Simulation summary

crystal & space group & expt. & theory & remark & highest optical phonon frequency at Γ [cm^-1] \\
\hline
PtPdSi & I-4m2 & - & GGA-PBE & without LO-TO splitting & 313 \\
ordered Si1.5Ge0.5C & P3m1 & - & MACE-MPA-0 (machine-learned potential) & without LO-TO splitting & 781 \\
Ni2GeSi & P21/m & - & PET-OMat-S (machine-learned potential) & without LO-TO splitting & 374 \\
Hg2ZnTe3 & Imm2 & - & GGA-PBE & without LO-TO splitting & 163 \\
Fe3NiB2 & Fmm2 & - & PET-OMat-S (machine-learned potential) & without LO-TO splitting & 523 \\
FeCoPt & Imm2 & - & MACE-MPA-0 (machine-learned potential) & without LO-TO splitting & 197 \\
MgSiO3 & C2/m & MgSiO3 (R-3): highest zone-centre phonon 802 cm⁻¹ (powder, 293 K, Raman spectroscopy) & rigid-ion Morse (force field) & without LO-TO splitting & 983 \\
TiHfCN & P4/mmm & - & GGA-PBE & without LO-TO splitting & 623 \\